Q: What does r2SCAN meta-GGA give for V₂C [Pbcn, no. 60] (temp. 600 K) (remark: metallic, and in good metals electrons carry most of the heat; by r2SCAN, their part is 15 W/(m K) at 300 K; the lattice part leaves out scattering by electrons, so may be too high)?
A: The lattice thermal conductivity is 23 W/m-K, the lattice thermal conductivity without isotope scattering is 23 W/m-K, the phonon thermal conductivity κph in grains of size 100 nm is 16 W/m-K, the lattice thermal diffusivity αL is 6.5 mm²/s, the constant-volume volumetric heat capacity ρc_v is 3.51 MJ/(m³ K) and the anharmonic linewidth/frequency (heat-capacity-weighted, %) is 0.45.

Q: What does r2SCAN+rVV10 give for Ba₂InTiS₅ [Cmc2₁, no. 36] (temp. 300 K)?
A: The lattice thermal conductivity (κl) along [100] is 2.3 W/m-K, the LTC along the b-axis is 1.0 W/m-K and the κL along c is 1.4 W/m-K.

Task: estimate the r2SCAN+rVV10 result for Ag₃VSe₂S₂ [Cmm2, no. 35] (temp. 300 K).
Answer: lattice thermal conductivity (κl) along [100] 1.0 W/m-K, LTC along the b-axis 1.1 W/m-K and κL along c 1.1 W/m-K

Task: estimate the r2SCAN+rVV10 result for chalcopyrite AgGaSe₂ [I4̄2d, no. 122] (temp. 300 K).
Answer: lattice thermal conductivity 0.67 W/m-K, lattice thermal conductivity without isotope scattering 0.68 W/m-K, phonon thermal conductivity κph in grains of size 100 nm 0.61 W/m-K, lattice thermal diffusivity αL 0.42 mm²/s, constant-volume volumetric heat capacity ρc_v 1.61 MJ/(m³ K) and anharmonic linewidth/frequency (heat-capacity-weighted, %) 5.7
In experiments on it, the thermal conductivity is 1.1 W/(m K) (295 K, earlier value).

Q: What does r2SCAN+rVV10 give for SnSeS [C2/m, no. 12] (temp. 600 K)?
A: The lattice thermal conductivity is 4.0 W/m-K, the lattice thermal conductivity without isotope scattering is 4.0 W/m-K, the phonon thermal conductivity κph in grains of size 100 nm is 2.8 W/m-K, the lattice thermal diffusivity αL is 2.4 mm²/s, the constant-volume volumetric heat capacity ρc_v is 1.62 MJ/(m³ K) and the anharmonic linewidth/frequency (heat-capacity-weighted, %) is 4.7.

Q: What does r2SCAN meta-GGA give for IrPTe [Pbca, no. 61] (temp. 300 K)?
A: The lattice thermal conductivity (κl) along [100] is 28 W/m-K, the LTC along the b-axis is 30 W/m-K and the κL along c is 17 W/m-K.

Task: estimate the r2SCAN meta-GGA result for SrBiCuOSe₂ [P2₁/m, no. 11] (temp. 300 K).
Answer: lattice thermal conductivity (κl) along [100] 0.88 W/m-K, LTC along the b-axis 1.4 W/m-K and κL along c 0.71 W/m-K

Task: estimate the r2SCAN meta-GGA result for CaHgO₂ [R3̄m, no. 166] (temp. 300 K).
Answer: lattice thermal conductivity 17 W/m-K, lattice thermal conductivity without isotope scattering 17 W/m-K, phonon thermal conductivity κph in grains of size 100 nm 10 W/m-K, lattice thermal diffusivity αL 8.4 mm²/s, constant-volume volumetric heat capacity ρc_v 2.00 MJ/(m³ K) and anharmonic linewidth/frequency (heat-capacity-weighted, %) 2.2

Task: estimate the r2SCAN meta-GGA result for Cr₂N [P3̄1m, no. 162] (temp. 600 K).
Answer: lattice thermal conductivity 12 W/m-K, lattice thermal conductivity without isotope scattering 12 W/m-K, phonon thermal conductivity κph in grains of size 100 nm 8.7 W/m-K, lattice thermal diffusivity αL 3.1 mm²/s, constant-volume volumetric heat capacity ρc_v 3.78 MJ/(m³ K) and anharmonic linewidth/frequency (heat-capacity-weighted, %) 1.2

Q: What does r2SCAN meta-GGA give for AlTaO₄ [I4₁md, no. 109] (temp. 600 K)?
A: The lattice thermal conductivity is 5.0 W/m-K, the lattice thermal conductivity without isotope scattering is 5.0 W/m-K, the phonon thermal conductivity κph in grains of size 100 nm is 3.8 W/m-K, the lattice thermal diffusivity αL is 1.4 mm²/s, the constant-volume volumetric heat capacity ρc_v is 3.64 MJ/(m³ K) and the anharmonic linewidth/frequency (heat-capacity-weighted, %) is 4.6.

Q: What does r2SCAN meta-GGA give for Ag₂TiI₆O₁₈ [R3̄, no. 148] (temp. 300 K)?
A: The lattice thermal conductivity (κl) along [100] is 1.2 W/m-K, the LTC along the b-axis is 1.2 W/m-K and the κL along c is 0.86 W/m-K.

Task: estimate the r2SCAN meta-GGA result for OsSbS [P21/c] (at 600 K).
Answer: lattice thermal conductivity (κl) along [100] 14 W/m-K, LTC along the b-axis 11 W/m-K and κL along c 14 W/m-K

Task: estimate the r2SCAN+U result for KNiAsO₄ [R3̄, no. 148] (temp. 600 K).
Answer: lattice thermal conductivity 2.4 W/m-K, lattice thermal conductivity without isotope scattering 2.4 W/m-K, phonon thermal conductivity κph in grains of size 100 nm 1.9 W/m-K, lattice thermal diffusivity αL 0.94 mm²/s, constant-volume volumetric heat capacity ρc_v 2.59 MJ/(m³ K) and anharmonic linewidth/frequency (heat-capacity-weighted, %) 4.4

Q: What does r2SCAN+U give for ZnMnCr₂O₆ [R3, no. 146] (temp. 300 K)?
A: The lattice thermal conductivity is 13 W/m-K, the lattice thermal conductivity without isotope scattering is 14 W/m-K, the phonon thermal conductivity κph in grains of size 100 nm is 7.0 W/m-K, the lattice thermal diffusivity αL is 4.4 mm²/s, the constant-volume volumetric heat capacity ρc_v is 3.09 MJ/(m³ K) and the anharmonic linewidth/frequency (heat-capacity-weighted, %) is 0.92.

Task: estimate the r2SCAN meta-GGA result for YSc(BO₃)₂ [R3̄, no. 148] (temp. 300 K).
Answer: lattice thermal conductivity 8.8 W/m-K, lattice thermal conductivity without isotope scattering 8.9 W/m-K, phonon thermal conductivity κph in grains of size 100 nm 5.9 W/m-K, lattice thermal diffusivity αL 3.6 mm²/s, constant-volume volumetric heat capacity ρc_v 2.43 MJ/(m³ K) and anharmonic linewidth/frequency (heat-capacity-weighted, %) 1.7

Q: What does r2SCAN meta-GGA give for KPdZrF₇ [Pnna, no. 52] (temp. 300 K)?
A: The lattice thermal conductivity is 0.95 W/m-K, the lattice thermal conductivity without isotope scattering is 0.96 W/m-K, the phonon thermal conductivity κph in grains of size 100 nm is 0.92 W/m-K, the lattice thermal diffusivity αL is 0.38 mm²/s, the constant-volume volumetric heat capacity ρc_v is 2.48 MJ/(m³ K) and the anharmonic linewidth/frequency (heat-capacity-weighted, %) is 7.1.